DFT results

HSE06 gives La4Zn4Al3In (space group Pm) (under uniaxial strain of -1.5% in the [100] direction) a calculated VBM–CBM gap of 0.0 eV.

RPA@r2SCAN gives Li2MgF4 (space group Cmmm) a formation energy from the elements of -3.4 eV per atom.

r2SCAN+D3(BJ) predicts that 2H-NbS2 (space group P63/mmc) (+0.75% biaxial strain in the (0001) plane) has an atomic volume of 19 Å3/atom.

r2SCAN+SOC predicts that Sc4IrAg2Zn (space group R-3m) has a density of states within about 0.2 eV of the Fermi energy of 0.635 states/eV per atom.

HSE06 predicts that Cd3SnTe4 (space group Pm-3m) has a density of states within about 0.2 eV of the Fermi energy of 0.149 states/eV per atom.

LMBJ gives Ba2GaAgO4 (space group P4/mmm) (in the Ba2ScAgO4 lattice) a calculated VBM–CBM gap of 2.3 eV.

r2SCAN+SOC predicts that Co2Pd2Fe (space group I4mm) has a density of states within about 0.2 eV of the Fermi energy of 0.732 states/eV per atom, a maximum spin magnetic moment on a single atom of 3.105 μB and a maximum magnitude of the site-projected orbital moment of 0.080 μB.

PBEsol gives Eu2PBr (space group R-3m) (+1% uniaxial strain along [11-20]) a lattice parameter c of 20.82 Å, a density of 6.464 g/cm³, a ⟨dNN⟩ of 2.923 Å, a distance from bromine to the closest atom in its first coordination shell of 3.114 Å, a d_max from Br to its first coordination shell of 3.122 Å and a mean transverse normal strain of -0.302 %. Experimentally, unstrained Eu2PBr (R-3m) has a = 4.385, c = 21.9 Å.

HSE06 gives Hf6AlGaN (space group F-43m) (remark: doubtful: it includes the strain energy of another functional's geometry) a formation energy from the elements of -0.6 eV per atom.

MACE-MPA-0 (machine-learned potential) gives In2GaAlSb4 (space group Amm2) (+0.5% (001) biaxial strain) an atomic volume of 33 Å3/atom.

PBEsol gives NbGa (space group Pnma) a bulk modulus B of 170 GPa.

PBEsol+SOC predicts that PuAl2 (space group Cmmm) has a magnetic moment of 0.0 Bohr magnetons per atom.

HSE06 gives RuIn3 (space group P42/mnm) (under uniaxial strain of -0.8% in the [100] direction) an atomic volume of 22 Å3/atom.

HSE12s predicts that a freestanding sheet of magnesium chloride (in-plane εxx = εyy = +0.5%) has a calculated Eg (direct) of 7.648 eV, a reciprocal of the direction-averaged inverse hole effective mass of 0.986 m_e, a ΔE vs. the undeformed cell of 0.267 meV/atom and a mean in-plane 2D stress (positive = tensile) of 0.265 N/m.

AM05 gives KAgC2N2 (space group R-3m) (-3% [1-100] uniaxial strain, lateral dimensions fixed) (remark: doubtful) an electron effective mass m* of 0.82 m_e.

vdW-DF predicts that ZrSnS2Se2 (space group Cm) has a density of states within about 0.2 eV of the Fermi energy of 0.171 states/eV per atom.